* tetragonal NbP (#109), -0.8% biaxial strain parallel to (100): LDA computed electronic band gap 0.00 eV [lab value: unstrained NbP (non-centrosymmetric tetragonal, I41md): band gap = 0 eV (metallic, no gap)]